Calculated properties

| Formula | Space group | System | expt. | Theory | Remark | Result |
|---|---|---|---|---|---|---|
| CsK<sub>4</sub>CuO<sub>2</sub>Se | P4/mmm, #123 | +0.75% uniaxial strain parallel to [001] | - | r2SCAN | - | average lateral strain -0.193 % |
| 1T-TiS<sub>2</sub> | P-3m1, #164 | -2% uniaxial strain parallel to [11-20] | unstrained TiS2 (P-3m1): volume 18.96 Å³/atom (diffraction) | GFN1-xTB (tight binding) | doubtful: it relaxed to a cell whose proportions differ from the given one's by over 8% | atomic volume 17.2 Å^3/atom |
| Th2NAsO | P3m1 | +0.5% biaxial strain in the (0001) plane | - | SCAN+rVV10 | - | atomic volume 19.8 Å^3/atom |
| LaCdSi | P63/mmc | - | - | r2SCAN | without LO-TO splitting | highest optical phonon frequency at Γ 301 cm-1 |
| LiAcPH | P4/nmm, #129 | - | - | PBEsol | - | conduction-band effective mass 0.22 mₑ |
| Ta<sub>2</sub>WPtSe<sub>8</sub> | P3m1, #156 | - | - | rSCAN | - | calculated E<sub>g</sub> 0.00 eV |
| InS | Pnnm, #58 | (001)-plane biaxial strain: -0.5% | unstrained InS (β, orthorhombic, Pnnm): band gap 2.07 eV (indirect) | B1WC | - | calculated E<sub>g</sub> 2.25 eV |
| CaGeO3 perovskite | Pnma | -0.75% biaxial strain in the (100) plane | - | r2SCAN | - | lowest optical phonon frequency at Γ (imaginary shown as negative) 151.5 cm-1; average ε<sub>∞</sub> 4.046; zero-frequency electronic refractive index (directional average) 2.012 |
| BSi<sub>2</sub>As | I-42d, #122 | pressurized to 1.5 GPa | - | r2SCAN0 | - | calculated minimum vertical band gap 1.374 eV |
| ordered K<sub>0.5</sub>Na<sub>0.5</sub>LiSe | P4mm, #99 | - | - | r2SCAN | - | enthalpy of formation -1.38 eV/atom |
| W<sub>4</sub>Nb<sub>3</sub> | R-3m, #166 | - | - | mBEEF | - | atomic volume 16.2 Å^3/atom |
| NbMo<sub>2</sub>Pt | P4<sub>2</sub>/mmc, #131 | - | - | PBEsol | - | enthalpy of formation -0.22 eV/atom |
| Hf<sub>2</sub>TiCN<sub>2</sub> | Imm2, #44 | - | - | SevenNet-l3i5 (machine-learned potential) | - | K<sub>0</sub> 240 GPa |
| HgZn<sub>2</sub>S<sub>3</sub> | R3m, #160 | - | - | PBEsol | - | enthalpy of formation -0.57 eV/atom |
| ordered In<sub>0.5</sub>Ga<sub>0.5</sub>N | P-4m2, #115 | - | - | PBEsol | - | G<sub>H</sub> 73.73 GPa; Young's modulus (Voigt–Reuss–Hill average) 191.4 GPa; maximum phonon frequency at Γ (simulation cell) 611.2 cm-1; ΔE<sub>mix</sub> vs. F-43m GaN and F-43m InN 46.85 meV per atom; Poisson's ratio from the Hill-averaged bulk and shear moduli 0.298; longitudinal wave speed c<sub>L</sub> in a polycrystal 6.220 km/s |
| NiRhF<sub>6</sub> | R-3, #148 | (0001)-plane biaxial strain: +2.4% | - | r2SCAN | - | calculated E<sub>g</sub> 0.26 eV |